Simulation summary

Y2PbSnO6 in R-3; GW (G0W0 from PBEsol); calculated smallest direct gap 4.407 eV
Ba2CoAl in R3m; r2SCAN; lowest optical phonon at the zone centre (negative if imaginary) 36.08 cm⁻¹
W, uniaxial [111] strain of +1%; r²SCAN+rVV10; volume 15.7 Å³/atom; vs measured: unstrained W (Im-3m): volume 15.85 Å³/atom (diffraction)
InAl2GaAsBi3 in Pm, at 3 GPa; SOGGA; volume 28.8 Å³/atom
FePt2Ni in P4/mmm, uniaxial [001] strain of -0.75%; PBEsol+DMFT; largest lasting moment of a d shell in the paramagnet 2.813 μB; largest instantaneous moment of a d shell 2.978 μB
Pd2Si in P-62m; r2SCAN; density of states within about 0.2 eV of the Fermi level 0.203 states/eV per atom
LaRhSi2 in R-3m; r2SCAN; resistivity times mean free path, ρλ (in the basal plane) 16.16 10⁻¹⁶ Ω m²; resistivity times mean free path, ρλ (along c) 30.19 10⁻¹⁶ Ω m²
GaAlN2 in P3m1, at 9 GPa; LDA; hole mass (harmonic mean over directions) 0.771 m_e
half-Heusler ScPdSb in F-43m, +0.5% biaxial strain in the (001) plane; HSE06; calculated band gap 0.44 eV; vs measured: unstrained ScPdSb (F-43m): band gap 0.23 eV
Ag2In4Ni2BiSb3 in C2; r2SCAN; mean distance from Bi to its 15 nearest neighbours 3.417 Å; mean distance from Sb to its 15 nearest neighbours 3.350 Å
fluorite-type AuIn2, uniaxial [110] strain of -0.75%; revTPSS; volume 23.3 Å³/atom; vs measured: unstrained AuIn2 (Fm-3m): volume 22.91 Å³/atom (diffraction)
Gd2In in P63/mmc; r2SCAN; volume 28.9 Å³/atom; vs measured: volume 28.57 Å³/atom (diffraction)
Sc2InAlN4 in P4mm; TASK; calculated smallest direct gap 1.224 eV
BiSAt in P21/m, +4.5% uniaxial strain along [100], other dimensions held; rVV10; lowest optical phonon at the zone centre (negative if imaginary) 34.80 cm⁻¹
NbW3 in Immm, at 4 GPa; HSE06 (remark: without LO-TO splitting); top optical phonon 276 cm-1
CaSn2S3 in P-3m1; MS0; energy of formation -0.97 eV/atom
purple plague (AuAl2) in Fm-3m, (111) in-plane biaxial strain of -0.5%; EAM (force field); energy relative to the unstrained cell -1.283 meV/atom; mean in-plane stress, positive in tension 1.593 GPa
TaS in P-6m2; PBEsol; volume 15.0 Å³/atom
Zr2Co2Sn in Cmmm; r2SCAN; bulk modulus 130 GPa
ordered Cd0.8Hg0.2Se0.2Te0.8 in I-4; r2SCAN; volume 33.9 Å³/atom
LaYO4 in P1; HSE06+BSE (remark: doubtful); binding energy of the lowest direct exciton 1.532 eV; energy of the lowest bright exciton 3.589 eV; refractive index at 589 nm with excitons 2.002
CsYIn2Cl6 in R3; PBEsol; energy of formation -1.68 eV/atom
Cs2MgBr4 in I4/mmm; PBEsol; bulk modulus 17 GPa
CdTe, uniaxial [110] strain of -1.6%; bond-order (force field); energy relative to the unstrained cell 1.198 meV/atom; uniaxial stress, positive in tension -0.700 GPa